Compound & Symmetry & Case & Theory & Result & lab value \\
\hline
LuHfTaO6 & C2/c & - & GGA-PBE & formation energy -3.2 eV/atom & - \\
In$_2$ZnS$_4$ & R3m & start: r²SCAN & GW (G0W0 from r2SCAN) & computed bandgap energy 1.4 eV & In2ZnS4 (hexagonal, P63mc): band gap 2.5 eV (powder, 300 K, UV-Vis diffuse reflectance) \\
AgSbP2S6 & P-31c & - & PBEsol, on the structure from r2SCAN+rVV10, of the electrons alone & index of refraction (GGA-PBEsol) 2.891; Δn (PBEsol) 0.806 & - \\
AuK$_2$Cs$_2$Sb & P$\bar{6}$m2 & - & r2SCAN+rVV10 & elastic shear modulus 9 GPa; tensile modulus 23 GPa & - \\
Ga$_2$ZnTh & Cmcm & - & r²SCAN & formation energy -0.6 eV/atom & - \\
NaB$_2$F$_7$ & P2$_1$ & - & GGA-PBE & mass density 1.78 g/cm^3; energy above the lowest-energy combination of other phases -3 meV per atom; cohesive energy 5.07 eV/atom & - \\
V$_2$O$_4$H & Pm & - & r2SCAN+U+rVV10 & volume per atom 9 Å³/atom & - \\
BaMg4SiAs2 & P4/mmm & - & r2SCAN+rVV10 & net magnetic moment μ 0.0 μ_B/atom & - \\